{"formula": "RhAc3O7", "sg": "Cmcm", "xc": "an independent-particle absorption spectrum (r2SCAN, shifted to HSE06's gap)", "long-wavelength birefringence in the independent-particle approximation": 0.125, "difference in optical absorption threshold between polarizations [eV]": 0.00, "index of refraction n(λ → ∞) at the independent-particle level": 2.60, "ion-clamped dielectric constant within the independent-particle approximation (IPA)": 6.74, "maximum theoretical power conversion efficiency (PCE) of a solar absorber layer 50 nm thick [%]": 16.9, "calculated absorption onset relative to the band gap [eV]": 0.16}
{"formula": "TlAgSc2Te4", "sg": "Cmcm", "xc": "r2SCAN meta-GGA", "formation energy [eV atom⁻¹]": -0.95}
{"formula": "MnZnS2(100) slab", "sg": "Pmc21", "xc": "r2SCAN meta-GGA", "specific surface energy [J/m2]": 0.55}
{"formula": "Mn3B4", "sg": "Immm", "xc": "r2SCAN, quasi-harmonic to first order", "αV/3 at room temperature (r2SCAN) [ppm/K]": 7.3, "r2SCAN average linear TEC in the range 300–1000 K [ppm/K]": 9.4, "average Grüneisen parameter at room temperature (r2SCAN)": 1.41, "constant-volume thermal pressure coefficient at room temperature from the r2SCAN functional [MPa/K]": 4.92}
{"formula": "HfRbCsO3", "sg": "Pnma", "xc": "r2SCAN+rVV10", "density [g/cm³]": 6.15, "E_hull (compound itself excluded from the hull) [meV atom⁻¹]": -2, "crystal binding energy relative to isolated atoms [eV atom⁻¹]": 5.56}
{"formula": "GaIn8Ag3", "sg": "Pm-3m", "xc": "r2SCAN meta-GGA", "calculated VBM–CBM gap [eV]": 0.00}
{"formula": "Pd2ZnS3", "sg": "I-4m2", "xc": "r2SCAN meta-GGA", "magnetization M [μ_B/atom]": 0.00}
{"formula": "PbCdSiS4", "sg": "Fdd2", "xc": "r2SCAN+rVV10", "calculated VBM–CBM gap [eV]": 2.88}
{"formula": "GaBiO3", "sg": "R3c", "xc": "r2SCAN meta-GGA", "maximum thickness-mode coupling k_t² for longitudinal bulk acoustic waves [%]": 39.6, "piezoelectric charge coefficient d33 along the direction of its maximum [pC/N]": 189.3, "highest longitudinal piezoelectric stress constant [C m⁻²]": 5.13, "largest transverse piezoelectric stress coefficient e31,f of a film clamped in plane [C m⁻²]": 9.04, "largest g33 over all crystal orientations [mV m/N]": 150.3, "maximum energy harvesting figure of merit e31,f²/ε [GPa]": 96.0}
{"formula": "Sc2O3", "sg": "R-3c", "case": "temperature: 900, bands: hse06, carriers: electrons, doping: 19", "xc": "r2SCAN's bands fitted to HSE06's (with spin-orbit coupling)", "input bandgap (HSE06+SOC) [eV]": 6.02}
{"formula": "VN", "sg": "R3m", "measured": "VN (Fm-3m): volume = 8.79 Å³/atom (diffraction)", "xc": "r2SCAN meta-GGA", "V/N [Å^3/atom]": 8.6}
{"formula": "SnSc2N", "sg": "P-3m1", "xc": "r2SCAN meta-GGA", "V/N [Å^3/atom]": 17.1}